Na4Pd2O (C2/c) / GGA-PBEsol / mean atomic volume: 16 A^3/atom
CaLa3Rh4O14 (Pmma, no. 51) / r²SCAN / mean atomic volume: 13 A^3/atom
In3S2 (C2/m) / r²SCAN / mean atomic volume: 29 A^3/atom
scheelite-type CaZnF4 / r²SCAN / mean atomic volume: 13 A^3/atom; vs experiment: volume = 13.00 Å³/atom (diffraction)
Ni3SiH (R-3c, no. 167) / r²SCAN / mean atomic volume: 9 A^3/atom
Cr8AlSi3B8 (Immm) / GGA-PBEsol / mean atomic volume: 9 A^3/atom
B-Ta2O5 / r²SCAN / mean atomic volume: 12 A^3/atom; vs experiment: Ta2O5 (Pmmm): volume = 12.73 Å³/atom (diffraction)
Li2PdSi (F-43m) / r²SCAN / mean atomic volume: 13 A^3/atom
Cd3Zn13O16 (Pmm2, no. 25) / PBE0 / mean atomic volume: 13 A^3/atom
ScNiAs (F-43m, no. 216) / HSE / mean atomic volume: 16 A^3/atom
Ru2Be3Ge (P4/mmm) / GGA-PBEsol / mean atomic volume: 11 A^3/atom
TiMoB4 (Immm) / r²SCAN / mean atomic volume: 9 A^3/atom